Computed values

formula & space group & system & functional & average volume per atom [Å³ per atom] & observed \\
\hline
NaLaTi2O6 & P4/mmm & - & r2SCAN & 11.7 & - \\
TiWO$_5$ & Amm2 & biaxially strained by -1.2% in the (001) plane & PET-OMAD-S (machine-learned potential) & 12.7 & - \\
VCoNiSi$_3$ & R3m & - & PBEsol & 12.9 & - \\
InGaAl2Sb4 & P3m1 & - & PET-MAD-S 1.6 (machine-learned potential) & 30.7 & - \\
Pb$_3$HfZr$_2$Se$_9$ & P3m1 & at 1 GPa & PBEsol & 28.5 & - \\
KNaMnF$_4$ & Amm2 & - & PBEsol & 15.4 & - \\
Pb$_2$BiTaS$_6$ & C2/m & - & RPBE & 26.3 & - \\
Fe2Co3Pt3 & P-4m2 & - & PBE & 13.1 & - \\
bismuth monotelluride (BiTe) & Fm$\bar{3}$m & - & revTPSS & 33.2 & volume 33.85 Å³/atom (diffraction) \\
GaB$_3$Sb$_4$ & Amm2 & - & PET-OMat-S (machine-learned potential) & 21.1 & - \\
Ta2NbMoC4 & C2/m & - & MACE-MPA-0 (machine-learned potential) & 11.1 & - \\
Mg$_2$GeTiO$_6$ & Cc & - & SevenNet-l3i5+D3(BJ) (machine-learned potential) & 12.2 & - \\
Zr2SeTe3 & P3m1 & +1% biaxial strain in the (0001) plane & r²SCAN+rVV10 & 30.2 & - \\
Al2InGaO6 & R3 & -2% biaxial strain in the (0001) plane & PBE & 9.7 & - \\
MgCdS$_2$ & P3m1 & - & PBE & 24.5 & - \\
Sc$_2$InN$_3$ & C2/m & ordering with C2/m symmetry, 44% of pairs unlike & PBEsol & 11.7 & - \\
Cs$_2$Pt$_3$S$_2$Se$_2$ & Fmm2 & - & SevenNet-l3i5 (machine-learned potential) & 30.2 & - \\
TaNbV2O10 & Pm & at 5 GPa & PBE & 13.6 & - \\
KTlAl$_2$F$_8$ & Cmmm & - & PET-MAD-S 1.6+D3(BJ) (machine-learned potential) & 13.2 & - \\
NbTiSiGe & Pm & - & SevenNet-0 (machine-learned potential) & 15.9 & - \\
SnMgSiGeN$_4$ & Cm & - & PET-OMAD-S (machine-learned potential) & 12.6 & - \\
wurtzite HgTe & P63mc & - & PBEsol+D3(BJ) & 33.8 & HgTe (F-43m): volume 33.50 Å³/atom (diffraction) \\
polar orthorhombic zirconia & - & - & PBEsol & 11.2 & volume 11.28 Å³/atom (diffraction) \\
SnGeO$_4$ & Cmmm & uniaxial strain ε = -3% along [001] & PBE & 11.4 & - \\